Calculated properties

- ordered InSe0.5S0.5 [#160], on the lattice of Y2SeS: GAM N(E) within ~0.2 eV of E_F 0.089 states/eV per atom
- ordered ZnS0.6Te0.4 [#5], +3% uniaxial strain along [010]: DSH theoretical E_g^dir 2.788 eV
- ordered BaS0.25Se0.75 [#166]: GGA-PBEsol incompressibility 42 GPa
- SrZrO2Te [P4mm]: r2SCAN meta-GGA volumetric mass density 5.220 g/cc, nearest-neighbor distance averaged over all atoms 2.329 angstrom, a 4.073 angstrom, unit-cell parameter c 6.492 angstrom, mean distance between the Te site and its first-shell neighbors 2.778 angstrom
- AlAu2Pd2 [#139]: r2SCAN meta-GGA ρ_ab (phonon-limited, 300 K) 6.317 μΩ cm, phonon resistivity ρ_ph parallel to c at T = 300 K 6.907 μΩ cm, electron-phonon coupling parameter 0.240, electronic mean free path ℓ at 300 K 19.98 nm
- BrGaI [#12]: PBE0 (remark: doubtful: it includes the strain energy of another functional's geometry) enthalpy of mixing ΔH_mix from the C2/m end members GaI2 and GaBr2 3.488 meV/atom
- Cs2LiInCl6 [P-3m1], -0.75% uniaxial strain along [1-100]: r²SCAN+D3(BJ)-ATM volume 28.2 Å³ per atom [measured: unstrained Cs2LiInCl6 (R-3m): volume 28.02 Å³/atom (diffraction)]
- MgAl3 [Fmmm]: r2SCAN meta-GGA a 5.770 angstrom, length of lattice vector b 5.772 angstrom, unit-cell parameter c 8.328 angstrom, volumetric mass density 2.521 g/cc, nearest-neighbor distance averaged over all atoms 2.885 angstrom, average distance d_avg from Al to the 12 nearest atoms 2.905 angstrom
- Al5P2As2Bi [R3m], -1.5% biaxial strain in the (0001) plane: MS0 N(E) within ~0.2 eV of E_F 0.064 states/eV per atom
- Cl3Cu [#12], -2.4% uniaxial strain along [001]: MACE-MPA-0+D3(BJ) (machine-learned potential) volume 21.8 Å³ per atom
- ordered YHf0.25Zr0.75Sb [#12]: GGA-PBEsol volume 24.3 Å³ per atom
- Nb2MoRu4Rh [P4/mmm]: MACE-MPA-0 (machine-learned potential) single-crystal elastic constant C44 85.99 GPa, Poisson's ratio (Voigt–Reuss–Hill average) 0.359, longitudinal sound speed in the polycrystalline material 5.640 km/s, transverse acoustic velocity v_T in polycrystalline form 2.647 km/s, Debye temperature Θ_D from the average sound velocity 356.9 K
- B3Ca5FO9 [#8], -1.5% uniaxial strain along [010]: r2SCAN meta-GGA static ε_r 10.3
- Pd3Pt [#139], on the lattice of Rh3Pt: GGA-PBEsol in-plane ρλ product 4.047 10⁻¹⁶ Ω m², c-axis resistivity–mean free path product 4.349 10⁻¹⁶ Ω m²
- Cu4HfTe4 [#121]: r2SCAN meta-GGA (remark: without LO-TO splitting) highest Γ-point phonon frequency 214 cm-1
- ordered SrZn0.5Cd1.5AlSi [#5]: r2SCAN meta-GGA minimum optical phonon frequency ω_min at the Γ point (imaginary modes negative) 71.91 cm-1
- tin telluride (SnTe) [#62]: DFT-LDA (remark: doubtful: the gap is so narrow that the bands may be crossed or inverted) theoretical E_g^dir 0.523 eV [measured: SnTe (Fm-3m): band gap 0.18 eV]
- ordered Mg0.25Hg0.75S0.5Te0.5 [#160]: GGA-PBEsol (remark: without LO-TO splitting) highest Γ-point phonon frequency 275 cm-1
- Sc3IrIn2Al3 [P-62m]: PET-OMAD-S (machine-learned potential) enthalpy of formation -0.63 eV/atom
- Se8Te3W [#166], at 3 GPa: SCAN+rVV10 N(E) within ~0.4 eV of E_F 0.366 states/eV per atom
- NbRh2 [#227]: SG4 (remark: without LO-TO splitting) highest Γ-point phonon frequency 360 cm-1
- FrLaS2 [#194]: r2SCAN meta-GGA electron effective mass 0.60 m0
- Ni2P2Zr [#139]: PET-OMat-S (machine-learned potential) enthalpy of formation -0.88 eV/atom
- At2BiH [#194]: HSE06+D3(BJ) (remark: doubtful: it includes the strain energy of another functional's geometry) enthalpy of formation -0.19 eV/atom